crystal; symmetry; system; lab value; method; remark; result
TaSe2; R-3m, No. 166; under biaxial strain of +0.8% in the (0001) plane; unstrained TaSe2 (P63/mmc): volume 21.67 Å³/atom (diffraction); r2SCAN+D3(BJ); -; volume 22.7 Å³ per atom
HgSbP; R3m; -; -; LDA; -; lowest optical phonon at the zone centre (negative if imaginary) 38.70 cm⁻¹
Ca2V2Ni11Pd; I4/mmm, No. 139; -; -; r2SCAN; -; "density 7.697 g/cm³; mean distance to the nearest neighbour 2.497 Å; lattice constant a 5.250 Å; lattice constant c 14.62 Å; mean distance from the V site to its 12 nearest neighbours 2.528 Å"
Cr3Fe; Pm-3n, No. 223; -; -; PBEsol; doubtful; bulk modulus 288 GPa
NaLiRaSnTe4; I-4; -; -; mBJ; -; hole mass (harmonic mean over directions) 1.104 m_e
Co4RuSi5; P4/m, No. 83; -; -; SevenNet-l3i5 (machine-learned potential); "doubtful: it relaxed to a cell whose proportions differ from the given one's by over 8%; without LO-TO splitting"; highest zone-center phonon 329 cm⁻¹
ZrO2; P42/nmc; +0.75% shear strain between [100] and [001]; -; vdW-DF; doubtful; hole mass (harmonic mean over directions) 1.329 m_e
Pd12CuSn3; P4/mmm, No. 123; -; -; PBEsol; -; "density 11.55 g/cm³; mean distance to the nearest neighbour 2.753 Å; lattice constant a 3.953 Å; lattice constant c 15.60 Å; mean distance from the Cu site to its 12 nearest neighbours 2.727 Å"
Cd3Hg4STe6; R3m, No. 160; -; -; PET-OMAD-S (machine-learned potential); -; "elastic constant C44 10.47 GPa; Poisson's ratio (Hill average) 0.366; longitudinal speed of sound in a polycrystal 2.900 km/s; transverse speed of sound in a polycrystal 1.333 km/s; elastic Debye temperature 139.4 K"
Hf2TaWS8; P3m1, No. 156; -; -; r2SCAN-L; -; density of states within about 0.4 eV of the Fermi level 0.316 states/eV per atom
Ag5Al4; P-1, No. 2; +1.5% axial strain in the [001] direction; -; EAM (force field); -; "energy relative to the unstrained cell 1.058 meV/atom; uniaxial stress, positive in tension 1.299 GPa"
Mo6MnFeAl4C4; Cm, No. 8; -; -; HISS; -; "density of states within about 0.4 eV of the Fermi level 0.316 states/eV per atom; spin polarisation near the Fermi level 0.43 %; largest spin moment on one atom 3.097 μB"
C26H8Br2F14N2O4; P-1, No. 2; P = 2 GPa; -; rVV10; -; theoretical band gap 1.68 eV
CHCl3; P6_3, No. 173; P = 3 GPa; -; GLLB-SC; -; theoretical band gap 7.68 eV
Cd5Zn2Se7; R3m, No. 160; under biaxial strain of +1% in the (0001) plane; -; PBEsol; -; theoretical band gap 0.52 eV
LiRuPb2O6; R3, No. 146; -; -; AM05; -; magnetic moment 0.08 μB per atom
Sc2PBi; P6_3/mmc, No. 194; -; -; LDA; -; bulk modulus 87 GPa
orthorhombic FeSi2; -; under biaxial strain of +3% in the (100) plane; -; HSE06; doubtful: two programs disagree under PBEsol; electron effective mass 2.95 electron masses
Bi2GaSbTe6; Pm, No. 6; -; -; rVV10; -; volume 33.9 Å³ per atom
TiNb2NiCu6; P4mm, No. 99; -; -; r2SCAN; -; "lattice constant a 2.944 Å; lattice constant c 15.28 Å; density 8.447 g/cm³; mean distance to the nearest neighbour 2.508 Å"
CsAs4N3O6; P6/mmm, No. 191; +3.6% [1-100]/[11-20] shear strain; -; HSE06; -; "mean distance to the nearest neighbour 1.771 Å; shortest distance from Cs to its first shell of neighbours 3.308 Å; longest distance from Cs to its first shell of neighbours 3.373 Å"
Ce2FeGe4; Amm2; -; -; PBEsol; -; "density 7.645 g/cm³; mean distance to the nearest neighbour 2.564 Å; lattice constant a 4.119 Å; lattice constant b 4.167 Å; lattice constant c 15.86 Å; mean distance from the Ce site to its first shell of neighbours 3.131 Å"
Ba2AlNbO6; Fm-3m, No. 225; under biaxial strain of +2% in the (111) plane; -; r2SCAN; -; "energy relative to the unstrained cell 11.64 meV/atom; mean in-plane stress, positive in tension 7.483 GPa"
MnCoPtAl; F-43m; +1% biaxial strain in the (110) plane; -; LDA; -; "density of states within about 0.2 eV of the Fermi level 0.362 states/eV per atom; mean Fermi velocity 5.056 10⁵ m/s; spin polarisation near the Fermi level 22.66 %; largest spin moment on one atom 3.225 μB; magnetocrystalline anisotropy (positive for an easy axis) -0.067 meV/atom; magnetocrystalline anisotropy per volume (positive for an easy axis) -0.821 MJ/m³"
CoAu2Sn4; C2/m; -; -; r2SCAN; -; theoretical band gap 0.00 eV
Mo4SiC2P; P-6m2; -; -; PET-OMat-S (machine-learned potential); -; lowest optical phonon at the zone centre (negative if imaginary) 89.50 cm⁻¹
BaLa2Pt; R-3m; -; -; HSE06; -; bulk modulus 16 GPa
Li2ReCl6; P-31m, No. 162; -; -; r2SCAN+rVV10; not the ground state; "density 3.551 g/cm³; mean distance to the nearest neighbour 2.402 Å; lattice constant a 6.184 Å; lattice constant c 5.829 Å; mean distance from the Cl site to its 3 nearest neighbours 2.470 Å"
Zr2Ni2GeSb; I-42d, No. 122; -; -; HSE06; -; theoretical band gap 0.00 eV
SrMgYTaO6; F-43m; -; -; r2SCAN; -; theoretical smallest direct gap 3.661 eV
HfSi3O8; C2/m, No. 12; -; -; AM05; -; hole mass (harmonic mean over directions) 1.540 m_e
TiSnS2Se2; C2/m, No. 12; -; -; LDA; -; volume 21.0 Å³ per atom